Computed values

Compound	Symmetry	Case	Theory	Result	measured
lanthanum yttrium nickel boride (LaYNi8B2)	P6/mmm, No. 191	-	DFT (PBE)	lattice parameter along the a axis 5.015 Å; c-axis lattice parameter 7.001 Å	-
intermetallic LiPtCu	Imma, No. 74	-	DFT (PBEsol)	formation enthalpy -0.25 eV/atom	-
Ga3AlAs4	Pmm2	+3% uniaxial strain along [100]	DFT (PBEsol)	lattice parameter along the a axis 4.130 Å; unit cell dimension b 8.021 Å; c-axis lattice parameter 5.576 Å; density 4.816 g/cm³; average nearest-neighbour interatomic distance 2.454 Å; minimum first-shell distance around As 2.452 Å	-
intermetallic Ru3Pt	Pm-3m, No. 221	-	DFT (PBEsol)	atomic volume 13.7 Å^3/atom	-
2H-SiC	P63mc	-1.5% uniaxial strain along [11-20]	SevenNet-l3i5 (machine-learned potential)	atomic volume 10.4 Å^3/atom	unstrained SiC (P63mc): volume 10.34 Å³/atom (diffraction)
Al2PAs	R3m	-1% biaxial strain in the (0001) plane	DFT (PBE)	atomic volume 21.8 Å^3/atom	-
yttrium aluminum nitride (YAlN2)	R-3m, No. 166	-	DFT (r2SCAN)	electron effective mass m* 0.34 m₀	-
ordered MoS1.5Se0.5	P3m1, No. 156	ε_[11-20] = +1%, uniaxial	PBE+D3(BJ)	mean strain normal to the load axis -0.185 %	-
RuNiGe4	R-3m	-	DFT (PBEsol)	formation enthalpy -0.16 eV/atom	-
lead lanthanum tantalum oxide (Pb3LaTa3O12)	R3m, No. 160	+2% [0001] uniaxial strain, lateral dimensions fixed	PET-OMAD-S+D3(BJ) (machine-learned potential)	elastic strain energy 3.064 meV per atom; applied uniaxial stress (σ > 0 for tension) 3.353 GPa	-
zirconium titanium nitride (ZrTi2N3)	P-3m1, No. 164	ε_[0001] = +0.75%, uniaxial	DFT (PBE)	mean strain normal to the load axis -0.219 %	-
zirconium tin selenide (ZrSn2Se6)	C2/m, No. 12	-	optB88-vdW	atomic volume 27.2 Å^3/atom	-
Hf2Li	I4/mmm	on the lattice of Hf2Ag	DFT-LDA	minimum optical phonon frequency ω_min at the Γ point (imaginary modes negative) 129.2 1/cm	-
SSeSn	P1, No. 1	-	HSEsol	theoretical min. direct gap 1.600 eV	-
Nb6PtAu	Pm-3	-0.8% biaxial strain in the (001) plane	MACE-MPA-0 (machine-learned potential)	elastic strain energy 2.493 meV per atom; mean in-plane stress (negative in compression) -2.884 GPa	-
rutile tin(IV) oxide	-	under +0.75% shear between [100] and [001]	PBE+D3(BJ)	theoretical energy band gap 0.20 eV	SnO2 (P42/mnm): band gap 3.6 eV (n-type)